With DFT-PBE, we obtain for a (11$\bar{2}$0) slab of Al1 O3 Y1 in P3m1, trigonal (6.6 Å slab) an ionization potential (IP) of 4.6 eV.

Calculations on a (11$\bar{2}$0) slab of Al2 In1 Sb3 in P3m1, trigonal (6.6 Å slab) with PW91 (remark: doubtful: the gap is so narrow that the bands may be crossed or inverted) yield a calculated band-gap energy of 0.1 eV.

Calculations on Hf2ZrCN2 in I4/mmm with DFT-PBEsol yield an average DOS within approximately ±0.4 eV of the Fermi level of 0.235 states/eV per atom.

Calculations on chalcopyrite copper gallium disulfide with DFT (r2SCAN) yield a highest Γ-point phonon frequency of the simulation cell of 360.7 1/cm.

With DFT-PBE, we obtain for B substituting for C in a sheet of C (1 in 54) (remark: doubtful: the k-mesh, or the interpolation on it, may be too coarse) a substitution energy of 0.6 eV.

With r2SCAN+D3(BJ), we obtain for a Sn$_\text{P}$ center in palladium thiophosphate in P$\bar{3}$m1, trigonal (sublattice concentration 1/4) a lattice constant a of 6.894 angstrom, a c of 7.267 angstrom, an average nearest-neighbor distance at the 4-coordinate dopant site of 2.423 angstrom and a relative variation of the volume per atom of 1.290 %.

With DFT-PBE, we obtain for a (001) slab of nickel in Fm$\bar{3}$m, cubic (15.8 Å slab) a surface energy of 2.3 J/m². When Ni (Fm-3m) is measured, the mean surface energy is 2.28 J/m² (crystal-vapor).

Calculations on Co1 Ir3 in Pm$\bar{3}$m, cubic with DFT-PBEsol yield an average volume per atom of 13 A^3/atom.

Calculations on O3-potassium chromium disulfide with PW91 (remark: doubtful: it includes the strain energy of another functional's geometry) yield a heat of formation of -1.0 eV/atom.

Calculations on a V$_\text{Zr}^{0}$ center in ordered Hf$_{0.5}$Zr$_{0.5}$O$_2$ in Pmn2$_1$, orthorhombic (relative to the pure elements, supercell of 24 atoms) with DFT (r2SCAN) yield a formation energy of 17.8 eV.

With RPBE, we obtain for the (110) surface of Cs3BrI2 in P4/mmm (6.3 Å film) an ionization potential (IP) of 5.0 eV.

Calculations on a (11$\bar{2}$0) slab of ordered Mg$_{0.5}$Zn$_{0.5}$O in P3m1, trigonal (9.9 Å slab) with HSE06@PBE yield a calculated band-gap energy of 3.8 eV. When Mg0.5Zn0.5O (alloy, P63mc) is measured, the band gap is 4.5 eV (film).

Calculations on a (100) slab of zinc(II) oxide in P4$_2$/mnm, tetragonal (5.6 Å slab) with DFT-PBE yield a calculated band-gap energy of 1.4 eV. In experiments on bulk ZnO (wurtzite, P63mc), the band gap is 3.37 eV (bulk).

Calculations on a (010) slab of Al6 Mo1 Ti1 in C2/m, monoclinic (7.6 Å slab) with DFT-PBE yield a nearest-neighbor distance averaged over all atoms of 2.664 angstrom, a slab thickness between the outermost nuclei of 5.824 angstrom and a min. internuclear distance of 2.561 angstrom.

With PET-OMat-S (machine-learned potential), we obtain for ordered NiGe$_{0.5}$Si$_{0.5}$ in P2$_1$, monoclinic an arithmetic mean of the Voigt and Reuss shear moduli of 32.67 GPa and a Hill-averaged Young's modulus of 91.11 GPa.

Calculations on Nb1 O4 Ti1 in Cmmm, orthorhombic with DFT-PBEsol yield an average volume per atom of 11 A^3/atom.

With DFT-PBE, we obtain for the (100) surface of Al3P2As in I-4m2 (9.9 Å film) a nearest-neighbor distance averaged over all atoms of 2.380 angstrom, a slab thickness between the outermost nuclei of 8.477 angstrom and a min. internuclear distance of 2.343 angstrom.

Calculations on ordered In$_{0.5}$Ga$_{0.5}$Sb in Cm, monoclinic with DFT-PBE yield an average DOS within approximately ±0.2 eV of the Fermi level of 0.419 states/eV per atom, an arithmetic mean of the Voigt and Reuss shear moduli of 19.36 GPa and a Hill-averaged Young's modulus of 50.85 GPa.

With EAM (force field), we obtain for a (110) slab of Al1 Cu1 Ti2 in Pmmm, orthorhombic (4.6 Å slab) (remark: doubtful: the cells may differ in a second way, such as a distortion that only some of them made, so their differences needn't come from the stated change) a surface energy of 1.2 J/m².

Calculations on a (101) slab of CuAl2-type iron distannide (10.2 Å slab) with DFT (r2SCAN) (remark: not the ground state) yield an average DOS within approximately ±0.2 eV of the Fermi level of 0.519 states/eV per atom, a DOS spin polarization near E$_F$ of -26.52 % and a largest single-site spin moment (m$_{max}$) of 2.662 μB.

Calculations on a (001) slab of low cristobalite (silicon dioxide) (8.8 Å slab) with HSE06@PBE yield an ionization potential (IP) of 9.5 eV. When SiO2 (amorphous) is measured, the ionisation energy is 9.4 eV.

With DFT-PBEsol, we obtain for a (110) slab of ordered Sn$_{0.25}$Si$_{0.25}$Ge$_{0.5}$ in I$\bar{4}$2d, tetragonal (8.3 Å film with H-terminated surfaces) a conduction band minimum below the vacuum level of 3.6 eV.

Calculations on a Fe$_\text{i}^{0}$ center in elemental iron in Fm$\bar{3}$m, cubic (relative to the pure elements, supercell of 27 atoms) with DFT-PBEsol (remark: doubtful: the reference from which the result counts may be unsound) yield a formation energy of 4.9 eV.

Calculations on a V$_\text{Sb}^{0}$ center in As1 Ga3 P1 Sb1 in P3m1, trigonal (periodic cell with 24 atoms) with DFT-PBEsol yield an average DOS within approximately ±0.4 eV of the Fermi level of 0.122 states/eV per atom.